{"formula": "Al5P2As3", "sg": "R3m", "case": "(11-20) surface, 4.0 Å film", "xc": "rSCAN", "remark": "doubtful: it includes the strain energy of another functional's geometry", "surface energy [J/m²]": 0.71}
{"formula": "HfPtSi", "sg": "F-43m", "xc": "DFT (PBE)", "lattice constant a [Å]": 6.105}
{"formula": "magnesium dioxide (MgO2)", "sg": "R-3m", "case": "(11-20) face, 6.3 Å film", "xc": "DFT (PBEsol)", "mean distance to the nearest neighbour [Å]": 1.653, "distance between the film's outermost nuclei [Å]": 4.695, "shortest distance between two atoms [Å]": 1.472}
{"formula": "Al2CTe", "sg": "R3m", "case": "(11-20) face, 9.0 Å film", "xc": "DFT (LDA)", "calculated band gap [eV]": 0.41}
{"formula": "Al6P4AsSb", "sg": "Cm", "case": "S substitutional on P (site 2 of 4), 1 in 12", "xc": "DFT (PBEsol)", "substitution energy [eV]": 0.26}
{"formula": "Al8As7Bi", "sg": "Pmm2", "case": "neutral missing Al atom (site 3 of 6), 32-atom cell", "xc": "hybrid DFT (HSE06)", "calculated widest gap near the Fermi level [eV]": 0.840, "calculated gap between filled and empty levels [eV]": 0.000}
{"formula": "InSc2YN4", "sg": "P2/m", "case": "O substitutional on N (next to 1 In, 3 Sc and 2 Y), 25% O", "xc": "LDA (VWN)", "calculated widest gap near the Fermi level [eV]": 0.980, "calculated gap between filled and empty levels [eV]": 0.000}
{"formula": "ordered GaP0.5As0.5", "sg": "R3m", "case": "Sn substitutional on As (site 2 of 2), 1 in 8", "xc": "DFT (PBEsol)", "remark": "doubtful: the moment doesn't fit the electron count, so bands are partly filled on this k-mesh", "net spin moment of the cell [μB]": 0.558, "largest spin moment on one atom [μB]": 0.120}
{"formula": "Mg3SiGe2N3P3", "sg": "P31m", "xc": "optB88-vdW", "hole mass (harmonic mean over directions) [m_e]": 0.358}
{"formula": "ordered Na0.5Li0.5Sr3IrO6", "sg": "R32", "xc": "DFT (LDA)", "net magnetic moment [μB per atom]": 0.12}
{"formula": "ordered W0.5Mo0.5S0.5Se1.5", "sg": "Cm", "case": "2D sheet, 1 layer", "xc": "r2SCAN+D3(BJ)", "formation energy [eV per atom]": -0.68}
{"formula": "ordered Mg0.2Cd0.8Se", "sg": "R3m", "xc": "DFT (PBE)", "bulk modulus [GPa]": 45}
{"formula": "FeSr2O3Cl", "sg": "P4/nmm", "xc": "DFT (PBEsol)", "remark": "not the ground state", "net magnetic moment [μB per atom]": 0.62}
{"formula": "Cd2ZnSe2Te", "sg": "P3m1", "case": "(11-20) face, 4.4 Å film", "xc": "DFT (PBE)", "ionization potential [eV]": 5.64}
{"formula": "γ-molybdenum monocarbide", "sg": "P-6m2", "case": "(11-20) face, 5.8 Å film", "xc": "DFT (LDA)", "surface energy [J/m²]": 4.03}
{"formula": "ordered Sn0.5Ge0.5O2", "sg": "Cmmm", "case": "neutral missing Sn atom, 24-atom cell", "xc": "DFT (PBEsol)", "remark": "doubtful", "net spin moment of the cell [μB]": 3.969}
{"formula": "BiSb3O4Br4", "case": "Pb substitutional on Sb (site 2 of 2) in a sheet, 1 in 6", "xc": "DFT (PBEsol)", "remark": "doubtful", "work function [eV]": 6.52}
{"formula": "gallium monoarsenide (GaAs)", "case": "(110) face, 22.0 Å film", "xc": "PBE+D3(BJ)", "ionization potential [eV]": 4.86, "lab value": "ionisation energy = 5.56 eV (single crystal, (110) face, cleaved surface, photoelectric yield)"}
{"formula": "Al3Zn2", "sg": "Immm", "case": "(001) face, 7.1 Å film", "xc": "DFT (PBEsol)", "mean distance to the nearest neighbour [Å]": 2.736, "distance between the film's outermost nuclei [Å]": 5.454, "shortest distance between two atoms [Å]": 2.727}
{"formula": "trirutile-type lithium hexafluorotitanate", "case": "(001) face, 18.1 Å film", "xc": "DFT (PBEsol)", "remark": "doubtful: it includes the strain energy of another functional's geometry", "surface energy [J/m²]": 0.25}
{"formula": "tantalum disulphide (TaS2)", "sg": "R-3m", "case": "2D sheet, 2 layers", "xc": "PBE+D3(BJ)", "work function [eV]": 5.08, "lab value": "TaS2 (P63/mmc): work function = 5.6 eV"}
{"formula": "ordered CdSe0.5Te0.5", "sg": "P3m1", "case": "(11-20) face, 8.9 Å film", "xc": "LAK", "electron affinity [eV]": 3.82}
{"formula": "InPd2Lu2", "sg": "P4/mbm", "case": "(100) face, 3.8 Å film", "xc": "optB88-vdW", "remark": "doubtful: the k-mesh, or the interpolation on it, may be too coarse", "density of states within about 0.2 eV of the Fermi level [states/eV per atom]": 0.806}
{"formula": "strontium boride (SrB6)", "sg": "Pm-3m", "case": "(110) face, 11.8 Å film", "xc": "DFT (PBEsol)", "surface energy [J/m²]": 3.05}